{"formula": "monoclinic Zr₂SeTe₃", "sg": "Pm", "xc": "r2SCAN+D3(BJ)", "electronic density of states near the Fermi level (within about 0.4 eV) [states/eV per atom]": 0.185}
{"formula": "trigonal Cd₂PI", "sg": "P3m1", "xc": "DFT (LDA)", "remark": "doubtful: it includes the strain energy of another functional's geometry", "formation energy per atom [eV per atom]": -0.27}
{"formula": "NiAs-type chromium(II) telluride", "xc": "DFT-PBEsol", "length of lattice vector a [Å]": 4.036, "cell parameter along the c axis [Å]": 5.919, "D_calc [g cm⁻³]": 7.144, "average nearest-neighbor distance ⟨d_NN⟩ [Å]": 2.760, "experiment": "a = 3.99, c = 6.22 Å (NiAs type)"}
{"formula": "trigonal beryllium dichloride (BeCl₂)", "sg": "P3̄m1", "xc": "rev-vdW-DF2", "formation energy per atom [eV per atom]": -1.37, "experiment": "BeCl2 (phase not stated): formation enthalpy = -490.4 kJ/mol (298.15 K)"}
{"formula": "wurtzite MnO", "sg": "P63mc", "case": "no spin", "xc": "AM05", "remark": "doubtful: it includes the strain energy of another functional's geometry", "ΔE vs. FM start [meV per Mn atom]": 21.80}
{"formula": "orthorhombic TaSbO₅", "sg": "Amm2", "xc": "HSE03", "remark": "doubtful: it includes the strain energy of another functional's geometry", "energy per atom referenced to the Pmma atomic arrangement [meV per atom]": -4.445}
{"formula": "indium monoarsenide (InAs)", "xc": "MACE-MPA-0 (machine-learned potential)", "remark": "without LO-TO splitting", "highest phonon wavenumber at q = 0 (without LO–TO splitting) [cm⁻¹]": 206, "experiment": "highest zone-centre phonon = 217.4 cm⁻¹ (zincblende, 300 K, polarized micro-Raman)"}
{"formula": "trigonal TiWS₃Se", "sg": "P3m1", "xc": "PBE+D3(BJ)", "formation energy per atom [eV per atom]": -1.00}
{"formula": "Na3TaNb2O9", "sg": "Cmmm", "xc": "DFT (LDA)", "remark": "doubtful", "m_e* [mₑ]": 0.38}
{"formula": "hexagonal CuLa₂P₂Se", "sg": "P6̄m2", "xc": "DFT-PBEsol", "atomic volume [A^3/atom]": 29.5}
{"formula": "V₂SnS₆", "case": "atomically thin sheet, on the lattice of SnPt2S6", "xc": "DFT-r2SCAN", "electron work function [eV]": 6.36}
{"formula": "orthorhombic Al₂Co₄NbTi", "sg": "Pmm2", "xc": "DFT (LDA)", "electronic density of states near the Fermi level (within about 0.2 eV) [states/eV per atom]": 0.930}
{"formula": "cubic ZnNi₃", "sg": "Pm3̄m", "xc": "DFT-PBEsol", "electronic density of states near the Fermi level (within about 0.2 eV) [states/eV per atom]": 1.038, "spin polarization near the Fermi level [%]": -40.33, "largest local spin magnetic moment μ_spin [μB]": 0.417}
{"formula": "cubic hafnium monoboride", "xc": "DFT-PBEsol", "electronic density of states near the Fermi level (within about 0.2 eV) [states/eV per atom]": 0.545, "mean carrier speed at the Fermi energy [10⁵ m/s]": 6.838, "Hill shear modulus [GPa]": 92.91, "Young's modulus (Voigt–Reuss–Hill average) [GPa]": 238.3, "elastic stiffness constant C11 [GPa]": 426.2, "elastic stiffness constant C12 [GPa]": 60.46}
{"formula": "MoSSe", "case": "atomically thin sheet", "xc": "MS2", "remark": "doubtful", "valence band maximum below the vacuum level [eV]": 5.44}
{"formula": "orthorhombic lead zirconate titanate 50/50 (Pb₂ZrTiO₆)", "sg": "Pmm2", "xc": "vdW-DF", "remark": "doubtful", "orientationally averaged effective hole mass (harmonic average) [mₑ]": 0.619}